## Mn-Rh compound Mn5Rh (space group P-62m), (10-10)-oriented surface, d_slab = 11.3 Å
r2SCAN results
work function: 4.4 eV

## vanadium gallium carbide (V6Ga2C) (space group I4/mmm), (101)-oriented surface, d_slab = 8.8 Å
PBEsol results
work function: 4.4 eV

## Nb2CoAl3 (space group P63/mmc), (10-10) surface, 8.9 Å film
PBEsol results
density of electronic states g(E) within roughly 0.2 eV on either side of the Fermi level: 0.616 states/eV per atom

## ordered ZnSe0.125Te0.875 (space group Pmm2)
HSE06 results
remark: doubtful
extinction coefficient κ (λ = 589 nm): 0.015
extinction coefficient κ (λ = 193 nm): 2.197

## Si4GeCSn2 (space group Pm)
LDA results
remark: doubtful: it includes the strain energy of another functional's geometry
formation energy per atom: 0.4 eV per atom

## Al2Si2P3Br3 (space group P31m), sheet, 4 layers
r2SCAN+D3(BJ) results
average nearest-neighbor distance: 2.232 Å
out-of-plane distance between the outermost atoms: 25.88 Å
average spacing between neighboring layers: 7.328 Å

## Ti-Ni-Cu compound TiNi2Cu (space group P4/mmm)
HSE06 results
remark: doubtful: it includes the strain energy of another functional's geometry
formation energy per atom: -0.3 eV per atom

## Sr-Pd-Sn compound SrPdSn3 (space group I4mm), Ba substitutional on Sr, site fraction 1/5
r2SCAN results
a: 4.841 Å
c-axis length: 11.32 Å
mean dopant–neighbour distance over the 17 closest atoms: 3.732 Å
relative change in volume per atom: 0.717 %

## Ba-Ir compound BaIr (space group P63/mmc)
r2SCAN results
formation energy per atom: -0.3 eV per atom

## sodium nitride (NaN3) (space group C2/m)
r2SCAN results
a: 6.070 Å
b lattice parameter: 3.619 Å
c-axis length: 5.194 Å
mass density: 1.961 g/cm³
average nearest-neighbor distance: 1.493 Å
average distance d_avg from Na to the 6 nearest atoms: 2.476 Å
experimental value: a = 6.211, b = 3.658, c = 5.323 Å (on the paper's own axes); NaN3 (hexagonal, R-3m): density 1.846 g/cm³ (293 K)

## Mg-Mn-Rh compound MgMn2Rh3 (space group P4/mmm), (101)-oriented surface, d_slab = 11.4 Å
r2SCAN+rVV10 results
remark: doubtful: it includes the strain energy of another functional's geometry
surface energy σ: 2.3 J/m²

## fcc Co, substitutional Sc atom, site fraction 1/27
r2SCAN results
remark: doubtful
net spin magnetic moment per cell: 46.2 μB

## tin selenide (SnSe2), freestanding sheet
PBEsol results
VBM depth below vacuum: 6.0 eV

## ordered Sr0.5Ca1.5Ge (space group Pmc21)
r2SCAN results
atomic volume: 29 Å³/atom

## hafnium cobalt germanide (Hf4Co7Ge6) (space group Im-3m), W substitutional on Co (6-fold site), site fraction 1/14
PBEsol results
substitutional energy: 0.9 eV

## Ru-In compound RuIn3, thin film exposing the (100) face, ≈10 Å thick, In → Tl substitution at the outermost In sites
HSE06 results
calculated electronic band gap: 0.0 eV